TaCoSi2 (Pmmm); PBE (remark: doubtful: it relaxed to a cell whose proportions differ from the given one's by over 8%); electronic DOS in a window of about ±0.2 eV centered on the Fermi energy 0.730 states/eV per atom; mean Fermi speed 3.458 10⁵ m/s
CrCa2OF6 (Cc); r2SCAN; net spin moment 0.20 μB per atom
HfZrO4 (Pc); LDA; calculated smallest valence-to-conduction band gap at the same k-point 4.212 eV
V4HfC3 (P63/mmc), at 5 GPa; PBEsol; volume per atom 10.7 Å^3/atom
MnFePtNi (Pmmm), +2.4% biaxial strain in the (010) plane; WC; calculated bandgap energy 0.00 eV
In4P3As (Cm), +0.5% (010) biaxial strain; PBE+D3(BJ); calculated smallest valence-to-conduction band gap at the same k-point 0.269 eV
Nb3TaAs2P2 (Pmm2), uniaxially strained by +2.4% along [001]; AM05; electronic DOS in a window of about ±0.2 eV centered on the Fermi energy 0.178 states/eV per atom; E(ε) − E(0) 5.423 meV/atom; uniaxial normal stress (compression negative) 4.367 GPa
Zr2SnBaO6 (Pmm2), +1% (001) biaxial strain, out-of-plane dimension fixed; PBEsol; E(ε) − E(0) 2.862 meV/atom; mean in-plane stress (negative in compression) 3.087 GPa
WS2, ultrathin sheet, -1% in-plane biaxial strain; HSE06; electron affinity χ 3.61 eV
SnGe7Se8 (Cm), +0.8% (001) biaxial strain; r²SCAN+rVV10; a 9.132 Å; length of lattice vector b 7.753 Å; c-axis length 11.07 Å; ρ 5.335 g/cm^3; avg. NN distance r_NN 2.565 Å; shortest Se nearest-neighbour distance 2.541 Å
rutile GeO2; PBE (remark: doubtful); Voigt–Reuss–Hill shear modulus 122.2 GPa; aggregate Young's modulus Y (VRH) 305.0 GPa; elastic constant C11 256.2 GPa; elastic constant C12 139.9 GPa; elastic constant C13 151.6 GPa [observed: shear modulus 150.9 GPa (rutile, 293 K, Hill average of single-crystal elastic constants, ultrasonic pulse), Young's modulus 378 GPa (tetragonal, isotropic average), C11 337.2 GPa (single crystal, ultrasonics), C12 188.2 GPa (rutile structure, 298 K), C13 187.4 GPa (single crystal, ultrasonics)]
In3Ga2P5 (R3m), -4.5% biaxial strain in the (0001) plane, other dimensions held; GFN1-xTB (tight binding); E(ε) − E(0) 56.44 meV/atom; mean in-plane stress (negative in compression) -9.077 GPa
CrInBr3 (P21/c); PBEsol (remark: doubtful: the gap is so narrow that the bands may be inverted); hole effective mass (harmonic mean over directions) 1.257 mₑ
Sn3N4 (P63/m), P = 20 GPa, starting from P63; r²SCANh; calculated bandgap energy 2.64 eV [observed: Sn3N4 (γ, spinel, Fd-3m) at ambient pressure: band gap 1.55 eV]
Sn3HfSe6S2, ultrathin sheet, -1.5% in-plane biaxial strain; r2SCAN; ionization energy 6.34 eV
Al2PAs (R3m), +1.5% uniaxial strain along [0001]; r2SCAN; calculated smallest valence-to-conduction band gap at the same k-point 2.622 eV
WMoS4 (P-6m2), +2.25% biaxial strain in the (0001) plane, other dimensions held; PBE+D3(BJ) (remark: without LO-TO splitting); highest optical phonon frequency at Γ 455 cm^-1
wurtzite CdS (P63mc); MACE-MPA-0 (machine-learned potential); Voigt–Reuss–Hill shear modulus 14.73 GPa; aggregate Young's modulus Y (VRH) 40.33 GPa; elastic constant C11 70.67 GPa; elastic constant C12 44.94 GPa; elastic constant C13 35.32 GPa; elastic constant C33 87.73 GPa [observed: shear modulus 15 GPa (hexagonal, 293 K, polycrystal average from single-crystal data), Young's modulus 42 GPa, C11 85.6 GPa, C12 52.1 GPa (hexagonal (6mm), single crystal), C13 46.2 GPa (hexagonal, single crystal), C33 94.1 GPa (hexagonal, single crystal, 298 K)]
Mn2RbKF6 (Fm-3m), +0.75% (001) biaxial strain; PBEsol; largest atomic spin magnetic moment 4.852 Bohr magnetons
β′-RuTa; PBEsol; minimum optical phonon frequency ω_min at the Γ point (imaginary modes negative) 140.1 cm^-1
TiSiC2 (P3m1), -2.4% uniaxial strain along [11-20]; PBEsol; electron band mass 1.03 mₑ
MoVHf2N4 (P4mm); PBE (remark: not the ground state); electronic DOS in a window of about ±0.2 eV centered on the Fermi energy 0.591 states/eV per atom; spin polarisation near the Fermi level 15.35 %; largest atomic spin magnetic moment 1.295 Bohr magnetons
hexagonal-diamond Ge; GFN1-xTB (tight binding); minimum optical phonon frequency ω_min at the Γ point (imaginary modes negative) 49.39 cm^-1
Al3Ga2Sc2N7 (Cm); PET-OMAD-S (machine-learned potential); ΔH_f -1.17 eV per atom